| Formula | Space group | Case | experimental value | Method | Remark | Result |
|---|---|---|---|---|---|---|
| NiMg | P6_3/mmc, hexagonal | - | - | r2SCAN+rVV10 | - | mean density of states in a window of roughly ±0.4 eV centred on E_F 0.720 states/eV per atom |
| Ag | Fm-3m | In substituting for Ag, 1 in 27 | - | vdW-DF3-opt1 | doubtful | mean density of states in a window of roughly ±0.4 eV centred on E_F 0.316 states/eV per atom |
| EuIrAl4Si2 | P4/mmm | Sr substituting for Eu, 1 in 4 | - | HSE06 | - | mean density of states in a window of roughly ±0.4 eV centred on E_F 0.198 states/eV per atom; spin polarisation in the vicinity of the Fermi level 5.02 %; net spin magnetic moment per cell 20.89 μB; maximum local spin moment 6.933 μB |
| MoWC | P-3m1, trigonal | neutral molybdenum-on-tungsten antisite (Mo_W), 24-atom simulation cell | - | r2SCAN+SOC | - | mean density of states in a window of roughly ±0.4 eV centred on E_F 0.480 states/eV per atom |
| BiBa3O | R-3m, rhombohedral | antimony substituting for bismuth (Sb_Bi), 1/7 substitution | - | PBEsol | - | mean density of states in a window of roughly ±0.4 eV centred on E_F 0.505 states/eV per atom |
| GaZn2PtSc4 | R-3m, rhombohedral | lutetium substituting for scandium (Lu_Sc) (8-fold site), 1/16 substitution | - | HSE06 | - | mean density of states in a window of roughly ±0.4 eV centred on E_F 0.388 states/eV per atom |
| Mn3N2 (manganese(II) nitride) | P4/mmm, tetragonal | - | Mn3N2 (I4/mmm): ordered moment = 3.4 μB (for Mn, 11 K, neutron powder diffraction) | r²SCAN | - | mean density of states in a window of roughly ±0.4 eV centred on E_F 0.304 states/eV per atom; maximum local spin moment 3.541 μB |
| AlVSc2O6 | R3, rhombohedral | - | - | PBEsol | - | mean density of states in a window of roughly ±0.4 eV centred on E_F 0.376 states/eV per atom; spin polarisation in the vicinity of the Fermi level 99.99 %; maximum local spin moment 1.492 μB |
| Mn3CrHf2 | R-3m, rhombohedral | - | - | PBEsol | - | mean density of states in a window of roughly ±0.4 eV centred on E_F 1.018 states/eV per atom; spin polarisation in the vicinity of the Fermi level 21.19 %; maximum local spin moment 0.876 μB |
| orthorhombic Al6Mn | - | arsenic substituting for manganese (As_Mn), 1/4 substitution | - | PBEsol | - | mean density of states in a window of roughly ±0.4 eV centred on E_F 0.413 states/eV per atom |
| Zn6Au3Ca2 | P31m, trigonal | - | - | SOGGA | - | mean density of states in a window of roughly ±0.4 eV centred on E_F 0.405 states/eV per atom |
| cubic MoBaO3 | - | selenium substituting for molybdenum (Se_Mo), 25% Se substitution | - | PBEsol+SOC | doubtful: the average over energy may be far from the value at the Fermi level itself, and can even change the other way | mean density of states in a window of roughly ±0.4 eV centred on E_F 0.346 states/eV per atom |
| Au5Cr | Cmmm, orthorhombic | - | - | r2SCAN+rVV10 | - | mean density of states in a window of roughly ±0.4 eV centred on E_F 0.331 states/eV per atom; maximum local spin moment 3.915 μB |
| Co8MoNb2Ta | P3m1, trigonal | rhodium substituting for cobalt (Rh_Co) (site 2 of 4), 1/24 substitution | - | r²SCAN | - | mean density of states in a window of roughly ±0.4 eV centred on E_F 1.200 states/eV per atom; spin polarisation in the vicinity of the Fermi level -19.49 %; net spin magnetic moment per cell 33.6 μB; maximum local spin moment 1.631 μB |
| In2PdHf | P4/mmm, tetragonal | neutral hafnium self-interstitial (Hf_i), 32-atom simulation cell | - | r2SCAN+SOC | - | mean density of states in a window of roughly ±0.4 eV centred on E_F 0.433 states/eV per atom |
| InHf4N | P2/m, monoclinic | - | - | PBEsol | doubtful: the average over energy may be far from the value at the Fermi level itself, and can even change the other way | mean density of states in a window of roughly ±0.4 eV centred on E_F 0.617 states/eV per atom |
| RuTaBaAs2 | I-4m2, tetragonal | germanium substituting for arsenic (Ge_As), 1/10 substitution | - | PBEsol | - | mean density of states in a window of roughly ±0.4 eV centred on E_F 0.522 states/eV per atom |
| Y2Pt3PdGa4 | P-4m2 | neutral Y vacancy, 30-atom cell | - | HSE06 | - | mean density of states in a window of roughly ±0.4 eV centred on E_F 0.463 states/eV per atom |
| FeTa3 | Pm-3n, cubic | - | - | GAM | - | mean density of states in a window of roughly ±0.4 eV centred on E_F 0.797 states/eV per atom |
| gamma-Nb4N3 | I4/mmm | - | - | LDA | - | mean density of states in a window of roughly ±0.4 eV centred on E_F 0.411 states/eV per atom |
| MgCu5 | F-43m | Zn substituting for Mg, 1 in 4 | - | revTPSS | - | mean density of states in a window of roughly ±0.4 eV centred on E_F 0.335 states/eV per atom |
| L12 Rh3V | - | iron substituting for vanadium (Fe_V), 12.5% Fe substitution | - | PBEsol | - | mean density of states in a window of roughly ±0.4 eV centred on E_F 0.777 states/eV per atom; spin polarisation in the vicinity of the Fermi level 5.28 %; net spin magnetic moment per cell 4.142 μB; maximum local spin moment 3.114 μB |
| TaVFe | Imma | - | - | PBEsol+SOC | - | mean density of states in a window of roughly ±0.4 eV centred on E_F 1.185 states/eV per atom |
| Ni12CoRh3 | P4/mmm, tetragonal | platinum substituting for nickel (Pt_Ni) (site 2 of 5), 8.33% Pt substitution | - | r²SCAN | - | mean density of states in a window of roughly ±0.4 eV centred on E_F 1.086 states/eV per atom; spin polarisation in the vicinity of the Fermi level -64.80 %; net spin magnetic moment per cell 14.21 μB; maximum local spin moment 2.073 μB |